First-principles data

Ni4N (Pm-3m), -2.4% biaxial strain in the (001) plane; r2SCAN meta-GGA; mass per unit volume: 8.473 g/cm^3; average nearest-neighbor distance: 1.966 Å; shortest Ni–neighbor distance in the first coordination shell: 1.801 Å; distance from Ni to its farthest first-shell neighbor: 2.603 Å; strain perpendicular to the (001) plane: 1.788 %
Hf2Nb2CN3 (P4mm); PET-OMAD-S (machine-learned potential); lowest ω_opt(Γ) (< 0 if imaginary): 103.1 cm⁻¹
TaMoS3Te (P3m1); r2SCAN+D3(BJ); lowest ω_opt(Γ) (< 0 if imaginary): 24.36 cm⁻¹
CsRb2Ir3S6 (Cm), +2% biaxial strain in the (001) plane, other dimensions held; HSE06 hybrid DFT; theoretical direct gap E_g,dir: 2.478 eV; ΔE vs. the undeformed cell: 11.54 meV per atom; average in-plane normal stress (+ tensile, − compressive): 4.125 GPa
Ca4S3Se (P4/mmm), at 1.5 GPa; WC; V/N: 23 Å^3/atom
VFeSb (F-43m); WC; V/N: 16 Å^3/atom
AgYSSe (R3m); MACE-MPA-0 (machine-learned potential); ΔH_f: -1.2 eV/atom
Na2CaHfTe4 (P2/m), -2.4% biaxial strain in the (001) plane, other dimensions held; rev-vdW-DF2 (remark: doubtful: the gap is so narrow that the bands may be crossed or inverted); theoretical E_g: 0.0 eV
BaSr2Ga4O9 (R32); GGA-PBEsol; lowest ω_opt(Γ) (< 0 if imaginary): -143.2 cm⁻¹; average ε_∞: 4.501; long-wavelength index of refraction (isotropic average): 2.122; optical birefringence (extraordinary minus ordinary): 0.045
SrAlF6 (Fm-3m); SevenNet-l3i5 (machine-learned potential) (remark: without LO-TO splitting); top zone-centre optical mode: 576 cm⁻¹
In2GaAlO6 (P-6m2), +1.6% biaxial strain in the (0001) plane; GGA-PBEsol; lowest ω_opt(Γ) (< 0 if imaginary): 87.86 cm⁻¹; mean κ_lat (T = 300 K): 16.79 W/(m·K); basal-plane (⊥ c) lattice thermal conductivity at T = 300 K: 17.24 W/(m·K); lattice thermal conductivity in the c direction at 300 K: 15.88 W/(m·K); average lattice thermal conductivity of the isotopically pure crystal at 300 K: 16.83 W/(m·K)
ScTiCu4GeAl (P4/mmm); GGA-PBEsol; V/N: 14 Å^3/atom
spinel CdIn2O4 (Fd-3m), -1% uniaxial strain along [001]; PET-OMat-S (machine-learned potential); lowest ω_opt(Γ) (< 0 if imaginary): 78.35 cm⁻¹
zinc-blende BeSe (F-43m), +1.5% shear strain between [001] and [110]; r2SCAN meta-GGA (remark: without LO-TO splitting); top zone-centre optical mode: 500 cm⁻¹ [observed: BeSe (F-43m): highest zone-centre phonon 501 cm⁻¹ (film, Raman scattering)]
PtCuAgZn (P4mm); GGA-PBEsol; ρ × λ (directional average): 10.29 10⁻¹⁶ Ω m²; ρλ perpendicular to the c-axis: 10.45 10⁻¹⁶ Ω m²; ρλ product along [001]: 9.990 10⁻¹⁶ Ω m²; Hill-averaged Poisson ratio: 0.361; aggregate compressional wave velocity V_P: 4.212 km/s; polycrystalline transverse sound velocity: 1.962 km/s
Ba2MgS2Br2 (I4/mmm), +2% biaxial strain in the (100) plane; r2SCAN meta-GGA; ΔE vs. the undeformed cell: 5.295 meV per atom; average in-plane normal stress (+ tensile, − compressive): 1.381 GPa
In2BSb3 (P3m1); DFT-LDA; ΔH_f: 0.3 eV/atom
ZrSnPtS6 (Cm), on the lattice of ZrSnPtSe6; r2SCAN meta-GGA; theoretical direct gap E_g,dir: 1.524 eV
Ga3AlP2Sb2 (P3m1), on the lattice of Ga3AlP2As2; N12-SX; theoretical direct gap E_g,dir: 0.548 eV
Pt3Au2 (P-3m1); RPA@r2SCAN; ΔH_f: 0.0 eV/atom
Cd2HgZn3Se6 (P3m1); Stillinger-Weber (force field); lowest ω_opt(Γ) (< 0 if imaginary): 27.44 cm⁻¹
KRb3Zn2Se4 (Cm); GGA-PBEsol; V/N: 31 Å^3/atom
NiCu (Pm-3m); PBEsol+SOC; electronic density of states near the Fermi level (within about 0.2 eV): 1.553 states/eV per atom; max. atomic spin moment m_s: 0.203 μ_B; highest atom-resolved orbital moment m_L in absolute value: 0.026 μ_B
Ra2ZnWO6 (Fm-3m); HSE06 hybrid DFT; theoretical direct gap E_g,dir: 4.622 eV; directionally averaged hole effective mass (harmonic mean): 1.050 m0; G_H: 47.53 GPa; VRH Young's modulus: 127.3 GPa; C11: 155.2 GPa; C12: 120.3 GPa